* Cu₂Cr₃SbS₈ [R3̄m]: PBEsol B0 96 GPa
* Sr₂CuAuIn₄ [Amm2]: MACE-MPA-0 (machine-learned potential) B0 40 GPa
* Hf3PdNi2 [P4/mmm]: HSE06 B0 157 GPa
* Au₃NbSeTe₃ [R3m]: PBEsol B0 33 GPa
* LaBr₃ [R3̄], with the lattice vectors of YBr₃: LDA B0 14 GPa
* Ru₂Pt₂Ni₅ [C2/m]: MACE-MPA-0 (machine-learned potential) B0 223 GPa
* C₆H₈Tl₂O₄ [P1̄]: rVV10 B0 28 GPa
* TaFe₃ [Pm3̄m]: LDA B0 282 GPa
* SrTeWO₆ [P3], with the lattice vectors of BaTeWO₆: PBEsol B0 47 GPa
* Co₄PtPd₂Ni₃ [P4mm]: PBEsol B0 229 GPa
* Ni₃Al [Cmmm]: BEEF-vdW B0 171 GPa [measured: Ni3Al (Pm-3m): bulk modulus = 173.9 GPa (single crystal)]
* UO₂H₂ [R3̄m]: rVV10 B0 31 GPa